Si8CGe7 (Pmm2), neutral Ge vacancy (site 3 of 5), 32-atom cell | r2SCAN+D3(BJ)-ATM+SOC | computed HOMO-LUMO gap: 0.000 eV
wurtzite-stannite SnHgAg2Se4, Cd_Hg defect, 1 in 4 | r2SCAN | computed HOMO-LUMO gap: 0.000 eV
SnPb2SeTe2 (P1), neutral V_Te defect (site 2 of 4), 24-atom cell | HSE06 | computed HOMO-LUMO gap: 0.101 eV
CdI2-type tin diselenide, Li_Sn defect, 1 in 9 | rev-vdW-DF2 | computed HOMO-LUMO gap: 0.000 eV
Ca2TeO5 (C2/c), neutral V_Te defect, 32-atom cell | LDA | computed HOMO-LUMO gap: 0.163 eV
Sc4C3 (I-43d), Ge_C defect, 1 in 12 | LDA | computed HOMO-LUMO gap: 0.140 eV
RuTa2Si2 (C2/m), Ag_Ru defect, 1 in 6 | MS-PBEl | computed HOMO-LUMO gap: 0.000 eV
SrCaSiO4 (calcium strontium orthosilicate) (P2_1/m), Sb_Si defect, 1 in 4 | sX-LDA | computed HOMO-LUMO gap: 1.988 eV | cell spin magnetic moment: 1 μB | highest spin moment of any atom: 0.295 μB
chalcostibite copper antimony disulfide (Pnma), Ru_Sb defect, 1 in 8 | optB86b-vdW | computed HOMO-LUMO gap: 0.000 eV
Sn2Pb2SeTe3 (C2/m), Cl_Te defect (next to 4 Pb and 2 Sn), 16.7% Cl | HSE06 | computed HOMO-LUMO gap: 0.000 eV
SrGeP2O8 (C2/c), neutral P vacancy, 48-atom cell | DD-PBE0 | computed HOMO-LUMO gap: 4.701 eV | cell spin magnetic moment: 1 μB | highest spin moment of any atom: 0.816 μB
Mo3Ni2O8 (P6_3mc) | HISS | computed HOMO-LUMO gap: 3.350 eV | highest spin moment of any atom: 1.760 μB [experiment: ordered moment 1.1 μB (hexagonal, polar honeycomb M2Mo3O8 type, single crystal, for Ni, 2 K, single-crystal neutron diffraction)]
scheelite-type yttrium orthovanadate (I4_1/a), Au_V defect, 1 in 4 | GW (G0W0@r2SCAN) | computed HOMO-LUMO gap: 1.182 eV
Fe3Sr3Si2SbO14 (P321), Mn_Fe defect, 1 in 6 | PBEsol (remark: not the ground state; doubtful: two programs disagree under PBEsol) | computed HOMO-LUMO gap: 0.015 eV
chalcopyrite CuBS2, Sb_Cu defect, 1 in 8 | HISS | computed HOMO-LUMO gap: 1.142 eV
Ga6N5P (R3), neutral V_Ga defect (site 1 of 4), 24-atom cell | mTASK | computed HOMO-LUMO gap: 0.000 eV